Simulation summary

Q: What does PBEsol give for rhombohedral ordered Sr2AsCl0.2Br0.8 [R-3m]?
A: The formation energy is -1.65 eV atom⁻¹.

Task: estimate the HSE06 result for rhombohedral NiBr2 [R-3m].
Answer: magnetic moment 0.67 μB/atom

Q: What does MACE-MPA-0 (machine-learned potential) give for monoclinic NiPd3Ge4 [Pm]?
A: The VRH shear modulus G is 41.12 GPa, the Young's modulus (Voigt–Reuss–Hill average) is 110.2 GPa, the ν (Hill average) is 0.340, the polycrystalline longitudinal sound velocity is 4.395 km s⁻¹, the shear sound speed (polycrystalline) is 2.164 km s⁻¹ and the Debye temperature from elastic constants is 288.3 K.

Task: estimate the MACE-MPA-0+D3(BJ) (machine-learned potential) result for monoclinic SnHgZnTe3 [Cm].
Answer: average volume per atom 34.3 Å³ per atom

Q: What does PET-OMAD-S (machine-learned potential) give for monoclinic Ge3C [P21/m]?
A: The min. optical phonon freq. at Γ (imag. as negative) is -585.9 cm^-1.

Q: What does PBE give for monoclinic ZnSnF6 [Pm] (-4.5% equibiaxial strain in (100), other strain components zero)?
A: The calculated E_g^dir is 2.071 eV.

Q: What does r2SCAN give for orthorhombic SrInCrO4 [Pnma]?
A: The magnetic moment is 0.00 μB/atom.

Q: What does HSE06@PBE give for rhombohedral ordered In0.5Ga0.5N [R3m] (+1% uniaxial strain parallel to [0001])?
A: The calculated band gap E_g is 1.13 eV.
Experimentally, In0.5Ga0.5N (alloy, wurtzite, P63mc) has a band gap of 1.75 eV (film, 295 K, optical absorption).

Q: What does PBEsol give for cubic KLaTi2O6 [Fm-3m]?
A: The m_e* is 0.56 m_0.

Task: estimate the PBE result for monoclinic BGaAl2Sb4 [Cm] (remark: doubtful: the gap is so narrow that the bands may be crossed or inverted).
Answer: calculated E_g^dir 0.074 eV

Q: What does BLYP give for a 2D form of Sc2Se2Te (isotropic in-plane strain of +1.5%) (remark: doubtful)?
A: The E_vac − E_CBM is 4.60 eV.

Task: estimate the GFN1-xTB (tight binding) result for rhombohedral CoNi4Si10 [R-3m] (-0.75% uniaxial strain parallel to [0001]).
Answer: strain energy per atom 0.196 meV/atom and uniaxial stress (tension positive) -0.578 GPa

Task: estimate the vdW-DF-C09 result for a 2D form of WHfSe4.
Answer: work function 5.78 eV

Task: estimate the RPBE result for trigonal CSiO4 [P-3m1].
Answer: average volume per atom 14.2 Å³ per atom

Task: estimate the PBE result for monoclinic TaSbO5 [Pm] (remark: without LO-TO splitting).
Answer: highest optical phonon frequency at Γ 860 cm^-1

Task: estimate the PBE result for hexagonal TiSiC2 [P63mc] (at 12 GPa).
Answer: min. optical phonon freq. at Γ (imag. as negative) 98.41 cm^-1